According to optB86b-vdW, the (001) surface of Ba2In2O5 (space group C2/m) (film thickness 17.8 Å) has a valence band maximum below the vacuum level of 4.93 eV.
According to r²SCAN+D3(BJ)-ATM, the (010) surface of RbKC2 (space group Pnma) (8.6 Å film) has a valence band maximum below the vacuum level of 3.74 eV.
According to rev-vdW-DF2, a sheet of ReSeTe (space group P-1) (2 layers) has a valence band maximum below the vacuum level of 4.92 eV.
At the DFT (PBEsol) level, the (11-20) surface of In3GaAs4 (space group P3m1) (film thickness 10.5 Å) shows a valence band maximum below the vacuum level of 5.03 eV.
According to MGGAC, the (010) surface of Na6CdGe2 (space group C2/m) (film thickness 10.4 Å) has a valence band maximum below the vacuum level of 3.26 eV.
According to r²SCAN+rVV10, the (010) surface of Mg2Cd3S4Se (space group Imm2) (film thickness 8.2 Å) has a valence band maximum below the vacuum level of 6.06 eV.
According to r²SCAN+D3(BJ), a two-dimensional structure of Hf3TiS8 (space group R-3m) (2-layer) has a valence band maximum below the vacuum level of 6.55 eV.
According to DFT (r2SCAN), the (100) surface of Cs2PbCl2At2 (space group I4/mmm) (film thickness 8.5 Å) has a valence band maximum below the vacuum level of 5.17 eV.
In the lab, ZrS2 (P-3m1) shows an ionisation energy of 6.9 eV (single crystal, (001) face, photoemission threshold). According to DFT (PBEsol), the (001) surface of ZrS2 (space group Fd-3m) (12.9 Å film) has a valence band maximum below the vacuum level of 5.82 eV.
According to DFT (PBEsol), a (010)-oriented film of KCNS (~13 Å thick, outermost S replaced by O) has a valence band maximum below the vacuum level of 5.72 eV.
According to DFT (r2SCAN), the (100) surface of Na3TaS4 (space group I-42m) (film thickness 15.4 Å) has a valence band maximum below the vacuum level of 5.65 eV.
According to DFT (r2SCAN), a (100)-oriented film of MgBiS2Br (≈13-Å-thick layer with the outermost Bi substituted by Sb, indices in the ordered crystal's lattice basis) has a valence band maximum below the vacuum level of 5.94 eV.
At the hybrid DFT (HSE06) level, the (11-20) surface of KMnSbI6 (space group P312) (film thickness 7.6 Å) shows a valence band maximum below the vacuum level of 6.89 eV.
According to hybrid DFT (HSE06), the (11-20) surface of CaMg2AsSb (space group P3m1) (film thickness 6.7 Å) has a valence band maximum below the vacuum level of 4.83 eV.
At the r²SCAN+D4 level, the (010) surface of Al2NP (space group Cm) (film thickness 5.2 Å) shows a valence band maximum below the vacuum level of 5.50 eV.
At the MGGAC level, a two-dimensional structure of Zr3S5Te (space group P31m) (1 monolayer) shows a valence band maximum below the vacuum level of 6.65 eV.
At the SCAN+rVV10 level, the (110) surface of Mg2ZnS2Se (space group Cmc21) (film thickness 6.0 Å) shows a valence band maximum below the vacuum level of 6.56 eV.
According to hybrid DFT (HSE06), the (100) surface of InGa4Sb5 (space group I-4) (film thickness 14.7 Å) has a valence band maximum below the vacuum level of 4.97 eV.
According to DFT (PBEsol), the (010) surface of Sr2HfTe4 (space group Pbam) (film thickness 19.7 Å) has a valence band maximum below the vacuum level of 4.35 eV.
At the r²SCAN+D3(BJ) level, a two-dimensional structure of BiSbSeTe2 (space group Cm) (1 monolayer) (remark: doubtful) shows a valence band maximum below the vacuum level of 5.74 eV.
As measured, CaSnO3 (Pnma) has an ionisation energy of 8.305 eV (film, 12 nm, in situ UPS). At the r²SCAN+D3(BJ)-ATM level, the (110) surface of CaSnO3 (space group Cmcm) (film thickness 6.0 Å) shows a valence band maximum below the vacuum level of 5.31 eV.
At the r²SCAN+rVV10 level, the (11-20) surface of K4NaAt5 (space group R-3m) (film thickness 5.0 Å) shows a valence band maximum below the vacuum level of 5.52 eV.
According to PBEsol+D3(BJ), a two-dimensional structure of SnSSe (space group P2/m) (2-layer) has a valence band maximum below the vacuum level of 6.16 eV.
According to DFT (PBEsol), a neutral H vacancy in a sheet of LiH2N (48-atom cell) has a valence band maximum below the vacuum level of 4.33 eV.
According to DFT (r2SCAN), the (11-20) surface of KGeO6I (space group P312) (film thickness 10.1 Å) has a valence band maximum below the vacuum level of 6.99 eV.
According to hybrid DFT (HSE06), the (101) surface of scheelite YNbO4 (film thickness 9.3 Å) has a valence band maximum below the vacuum level of 6.51 eV.
At the r²SCAN+rVV10 level, the (100) surface of Ni2Ge3O8 (space group C2/m) (film thickness 4.7 Å) shows a valence band maximum below the vacuum level of 5.93 eV.
According to r²SCAN+D4, the (010) surface of MgHgZnTe3 (space group Cm) (8.9 Å film) has a valence band maximum below the vacuum level of 5.56 eV.
According to PBEsol+D3(BJ), the (11-20) surface of CsSrBr3 (space group R3c) (film thickness 16.7 Å) has a valence band maximum below the vacuum level of 6.39 eV.
At the sX-LDA level, the (11-20) surface of Ca2MgO3 (space group P-3m1) (film thickness 8.1 Å) shows a valence band maximum below the vacuum level of 4.83 eV.
At the PBEsol+D3(BJ) level, a two-dimensional structure of InGa3TeSe3 (space group Cm) (2-layer) (remark: doubtful) shows a valence band maximum below the vacuum level of 5.35 eV.
At the HSE12s+SOC level, the (100) surface of Ba2MgF6 (space group I4/mmm) (film thickness 8.0 Å) shows a valence band maximum below the vacuum level of 9.25 eV.